r2SCAN+D3 predicts that CaF2·5H2O (P1) has a volume of 8.9 Å³ per atom. r2SCAN+rVV10 gives BaPt3ZnAl4 (Cmcm) a theoretical band gap of 0.00 eV. DFT-r2SCAN gives radium strontium uranium oxide (Ra₂SrUO₆) (I4/m, #87) a density of 8.07 g/cm³, an energy above competing phases of -48 meV/atom and a cohesive energy of 6.01 eV/atom. DFT-PBE gives Li2NiMnO4 (P1) a largest atomic moment of 2.45 μB, a magnetisation of 0.51 T and a lead of parallel spins over the best other order of -33 meV per magnetic atom. DFT-r2SCAN gives lithium manganese arsenide (Li₃Mn₄As₄) (P4̄2m, #111) a net moment of 0.82 μB per atom. DFT-r2SCAN gives lithium barium iridium oxide (Li₂Ba₂Ir₂O₉) (C2, #5) a net moment of 0.00 μB per atom. DFT-r2SCAN predicts that the Mn-Pt-Be compound MnPtBe₂ (Fm3̄m, #225) has a shear modulus of 64 GPa and a Young's modulus of 171 GPa. In the lab, As2Cs2Si (Ibam) shows a volume of 35.06 Å³/atom (diffraction). HSEsol gives As₂Cs₂Si (Ibam, #72) a volume of 34.7 Å³ per atom. DFT-HSE06 gives RaBaBr4 (P4/mmm) a theoretical least direct gap of 5.62 eV. r2SCAN+rVV10 gives rubidium zinc bromide (RbZnBr₃) (Pm3̄m, #221) an energy of formation of -1.36 eV per atom. r2SCAN+U predicts that manganese(III) arsenate (C2/c, #15) has an energy of formation of -1.62 eV per atom. DFT-HSE06 gives lithium calcium copper arsenide (Li₃Ca₂Cu₂As₃) (P6₃/mmc, #194) a theoretical least direct gap of 1.50 eV.